First-principles data

Task: estimate the DFT (r2SCAN) result for C15 Al2Ca.
Answer: formation energy from the elements -0.36 eV atom⁻¹
Experiment gives it a formation enthalpy of -100 kJ/mol.

Task: estimate the hybrid DFT (HSE06) result for chalcopyrite CdSiAs2.
Answer: computed direct gap E_g^dir 1.43 eV, computed electronic band gap E_g with SOC included 1.38 eV, crystal density 5.03 g cm⁻³ and decomposition energy (negative if stable) -42 meV per atom
In the lab, CdSiAs2 (I-42d) shows a band gap of 1.6 eV (chalcopyrite, 298 K), a band gap of 1.6 eV and a density of 5.12 g/cm³ (chalcopyrite, X-ray density, X-ray diffraction).

Task: estimate the DFT (r2SCAN) result for ThY7N8 [P4/mmm].
Answer: shear modulus 120 GPa and Young's modulus E 292 GPa

Task: estimate the r2SCAN+U result for VCoO3 [P-1].
Answer: bulk modulus K 186 GPa

Q: What does DFT (r2SCAN) give for the (31-1) surface of Sc2Zr2N3 [C2/m]?
A: The ΔE_H* (r2SCAN) is -0.98 eV.

Task: estimate the DFT (r2SCAN) result for WBi2O6 [C2/m].
Answer: net spin moment 0.00 Bohr magnetons per atom

Task: estimate the r2SCAN+rVV10 result for BeSO4 [R32].
Answer: formation energy from the elements -1.96 eV atom⁻¹
Experimentally, BeSO4 (α, I-4) has a formation enthalpy of -288.05 kcal/mol (298 K).

Task: estimate the r2SCAN+rVV10 result for SnCo2As [P2_1/c].
Answer: shear modulus 83 GPa and Young's modulus E 209 GPa

Task: estimate the hybrid DFT (HSE06) result for SnIn2CdN4 [Pmn2_1].
Answer: computed bandgap energy 0.77 eV

Q: What does DFT (r2SCAN) give for SnNi4Ho [F-43m]?
A: The average volume per atom is 14.1 Å³/atom.

Q: What does DFT (r2SCAN) give for the (001) surface of LaVO4 [P21/c]?
A: The surface energy γ is 0.57 J/m².

Task: estimate the r2SCAN+rVV10 result for a (321)-oriented surface of In4PdRh3 [Im-3m].
Answer: surface energy γ 1.50 J/m²

Q: What does hybrid DFT (HSE06) give for PdBaTe2 [Cmcm]?
A: The computed bandgap energy is 0.28 eV.

Q: What does r2SCAN+U give for a (211)-oriented surface of pyrochlore V2Lu2O7 (on: anion)?
A: The H adsorption energy at an anion site is -1.15 eV.

Task: estimate the r2SCAN+rVV10 result for Nb3Ag2O7F3 [P2_1].
Answer: formation energy from the elements -2.50 eV atom⁻¹

Task: estimate the a learned potential, on a structure that the potential relaxed and DFT didn't result for La2Rb2SbTe2 [R-3m].
Answer: MLIP-relaxed volume (no DFT relaxation) 44.19 Å³/atom, MLIP formation energy (MLIP-relaxed structure, no DFT relaxation) -1.370 eV atom⁻¹ and energy relative to competing phases from a machine-learning potential, on a geometry optimized with the potential but not with DFT 72 meV per atom

Q: What does DFT (r2SCAN) give for VInO4 [I4_1/amd]?
A: The average volume per atom is 12.2 Å³/atom.
Experimentally, VInO4 (Cmcm) has a volume of 13.53 Å³/atom (diffraction).

Q: What does DFT (r2SCAN) give for a (201)-oriented surface of Sn4ZrGaInO13 [C2/m] (remark: may be polar)?
A: The surface energy γ is 1.27 J/m².

Q: What does DFT (r2SCAN) give for the (170) surface of MnAuB [Cmcm]?
A: The E_vac − E_F is 4.70 eV.

Q: What does DFT (r2SCAN) give for a neutral O vacancy in Ru2Ta3O10 [P42/mnm]?
A: The change in net magnetic moment per vacancy is 0.00 μB.

Task: estimate the DFT (r2SCAN) result for Co5Mo6Si2 [C2/m].
Answer: crystal density 9.36 g cm⁻³, decomposition energy (negative if stable) 1 meV per atom, cohesive energy of the solid 5.34 eV atom⁻¹ and DOS(E_F) 0.63 per eV per atom

Task: estimate the DFT (r2SCAN) result for Re4Zn3O17 [P-3m1].
Answer: computed direct gap E_g^dir 2.04 eV

Task: estimate the an optimally tuned hybrid (PBE-based, with a spin-orbit correction) result for Al3GaLi4O8 [C2].
Answer: computed lowest direct band gap minus fundamental band gap from the optimally tuned hybrid 0.00 eV

Q: What does hybrid DFT (HSE06) give for Si18S35 [P1]?
A: The computed bandgap energy is 3.15 eV.

Q: What does r2SCAN+U give for a (010)-oriented surface of MnCuPO4 [Cmcm] (on: cation)?
A: The energy of adsorption of H2O at a metal or metalloid ion site is -1.19 eV, the energy of adsorption of NH3 at a metal or metalloid ion site is -1.21 eV and the E_ads(H2O) − E_ads(NH3) on a metal or metalloid ion is 0.02 eV.

Q: What does DFT (r2SCAN) give for Al4Mg19Ba6 [R3m]?
A: The crystal density is 2.81 g cm⁻³, the decomposition energy (negative if stable) is -1 meV per atom, the cohesive energy of the solid is 2.17 eV atom⁻¹ and the DOS(E_F) is 0.41 per eV per atom.

Q: What does r2SCANh give for Ru2Nb3O10 [P42/mnm]?
A: The net spin moment is 0.07 Bohr magnetons per atom.

Task: estimate the HSEsol result for Ga2SrS4 [Fddd].
Answer: average volume per atom 22.9 Å³/atom

Task: estimate the DFT (r2SCAN) result for Zn23N16 [P1].
Answer: formation energy from the elements 0.03 eV atom⁻¹

Task: estimate the the study of adsorption in HSE06 (starting from r2SCAN+rVV10's structures) result for a (110)-oriented surface of ScSbSe3 [Fdd2] (slab: large).
Answer: adsorption energy E_ads of CO calculated with the HSE06 hybrid functional -0.44 eV

Q: What does DFT (r2SCAN) give for Zn5Sr [P6/mmm]?
A: The formation energy from the elements is -0.23 eV atom⁻¹.

Task: estimate the HSE06, as a correction to r2SCAN result for a (001)-oriented surface of Li2Cs2SeS [P4/nmm].
Answer: HSE06 ionization potential of the most stable surface 2.61 eV and E_vac − E_C (HSE06) -0.84 eV